DFT results

MgCdTe2 (R3m), (11-20) surface, 4.6 Å film | MACE-MPA-0 (machine-learned potential) | surface energy: 0.21 J/m²
TiNbB2 (Amm2), neutral Ti vacancy, 28-atom cell, from the pure elements | r2SCAN meta-GGA | formation energy: 5.14 eV
(1 1 0)-oriented tetragonal Mn2CoNi surface (P4/mmm, no. 123), 4.0 Å film | PW91 | density of states within about 0.2 eV of the Fermi level: 1.168 states/eV per atom | spin polarisation near the Fermi level: 24.54 % | largest spin moment on one atom: 3.467 μB
GaAl3As2SbP (Pm), Zn substituting for Ga, 1 in 4 | MACE-MPA-0 (machine-learned potential) | substitution energy: 0.35 eV
IrCu6Al (P4/mmm), Ni substituting for Ir, 1 in 4 | DFT-LDA | density of states within about 0.4 eV of the Fermi level: 0.368 states/eV per atom
monoclinic ordered MoS1.5Se0.5 (P21/m, no. 11), nanosheet, 2 layers | r²SCAN+rVV10 | hole mass (harmonic mean over directions): 1.327 m_e
hexagonal MgAu2Al (P63/mmc, no. 194), neutral Mg_i defect, 32-atom cell, from the pure elements | r2SCAN meta-GGA (remark: doubtful: it includes the strain energy of another functional's geometry) | formation energy: 0.49 eV
RbCuBr3 (Pbcn) | DFT (PBEsol) (remark: not the ground state) | formation energy: -1.00 eV per atom
Ti3CN2 (C2/m), (100) surface, 4.5 Å film | DFT-LDA (remark: doubtful: it includes the strain energy of another functional's geometry) | surface energy: 3.97 J/m²
rhombohedral BN, nanosheet, 4 layers | r²SCAN+rVV10 (remark: doubtful) | ionization energy: 5.73 eV
monoclinic BaTiO3 (Pm, no. 6), neutral V_O defect (next to 2 Ti), under -1% of biaxial strain in the (001) plane, 30-atom cell, from the pure elements | DFT (PBEsol) | formation energy: 5.60 eV
Mg2SiGeO6 (R3) | PBE+D3 (remark: doubtful: it includes the strain energy of another functional's geometry) | formation energy: -2.49 eV per atom
SnSi2O6 (C2/c), (001) surface, 10.2 Å film | DFT (PBE) | ionization energy: 7.27 eV
(0 1 0)-oriented monoclinic CuInSSe surface (Cc, no. 9), 12.1 Å film | revPBE+D3(BJ) | ionization energy: 4.85 eV
monoclinic ordered SnS1.5Se0.5 (Pm, no. 6), nanosheet, 1 layer | DFT-LDA | hole mass (harmonic mean over directions): 0.446 m_e
monoclinic ordered In0.5Ga0.5As (Cm, no. 8) | PBE0 | computed band gap: 1.20 eV; vs observed: In0.5Ga0.5As (alloy, F-43m): band gap 0.72 eV (polycrystal, 300 K, direct, n = 5e16 to 2.5e18 cm-3, photoconductivity)
rhombohedral CoBi2SnO6 (R3, no. 146), neutral V_O defect (site 2 of 2), 30-atom cell | DFT (PBEsol) | mean outward shift of the defect site's first shell of neighbours: -0.034 Å | largest shift of a host atom: 0.235 Å
monoclinic ordered Ga0.125Al0.875N (Cm, no. 8), neutral V_Al defect (site 6 of 7), 32-atom cell | DFT-LDA | mean outward shift of the defect site's first shell of neighbours: 0.208 Å | largest shift of a host atom: 0.234 Å
trigonal GeSi2 (P-3m1, no. 164), As_Ge defect, 1 in 8 | RPBE (remark: doubtful: it includes the strain energy of another functional's geometry) | substitution energy: 0.56 eV
orthorhombic AgBiS (Pnma, no. 62) | DFT (PBE) | lattice constant a: 12.50 Å | lattice constant b: 4.403 Å | lattice constant c: 6.381 Å | density: 6.598 g/cm³ | mean distance to the nearest neighbour: 2.553 Å | shortest distance between two atoms: 2.531 Å
trigonal ordered GaTe0.5Se0.5 (P-3m1, no. 164), nanosheet, 2 layers | PBE0@PBE | electron affinity: 3.70 eV
galena (PbS) (Fm-3m), (001) surface, 17.7 Å film | HSE06 hybrid DFT | electron affinity: 3.19 eV; vs observed: PbS (Fm-3m): electron affinity 4.6 eV (300 K)
(11-20)-oriented rhombohedral LiAlPI surface (R3m, no. 160), 4.2 Å film | vdW-DF-cx (remark: doubtful: the cells may differ in a second way, such as a distortion that only some of them made, so their differences needn't come from the stated change) | computed smallest direct gap: 2.631 eV
rhombohedral Li9P2N (R-3m, no. 166) | optB88-vdW | electron effective mass: 0.37 electron masses
(1 0 0)-oriented orthorhombic TiMoSi2 surface (Pmn21, no. 31), 3.9 Å film | SevenNet-l3i5 (machine-learned potential) | surface energy: 1.71 J/m²
rhombohedral Y2ScAlN4 (R3m, no. 160), C_N defect (next to 3 Al and 3 Y), 1 in 16 | DFT (PBEsol) | net spin moment of the cell: 0.969 μB | largest spin moment on one atom: 0.358 μB
(11-20)-oriented rhombohedral TlBiSeTe surface (R3m, no. 160), 6.6 Å film | DFT (PBEsol) | electron affinity: 4.18 eV
rock-salt RbH | GW (G0W0 from PBE) | computed band gap: 5.04 eV; vs observed: band gap 4.91 eV (powder, optical transmission)
(10-10)-oriented rhombohedral Li2HCl surface (R-3m, no. 166), 4.8 Å film | DFT (PBEsol) | surface energy: 0.37 J/m²
rhombohedral ordered Ge0.1Si0.9 (R3m, no. 160), P_Si defect (site 9 of 9), 1 in 36 | DFT (PBE) | computed widest gap near the Fermi level: 0.207 eV | computed gap between filled and empty levels: 0.000 eV
cubic MoNiSi (F-43m, no. 216), neutral Mo_Si defect, 24-atom cell, from the pure elements | MACE-MPA-0 (machine-learned potential) | formation energy: 1.96 eV
hexagonal NbMoN2 (P-6m2, no. 187), Mn_Mo defect, 1 in 9 | r²SCAN+rVV10 | density of states within about 0.4 eV of the Fermi level: 0.361 states/eV per atom | spin polarisation near the Fermi level: -1.02 % | net spin moment of the cell: 4.155 μB | largest spin moment on one atom: 3.879 μB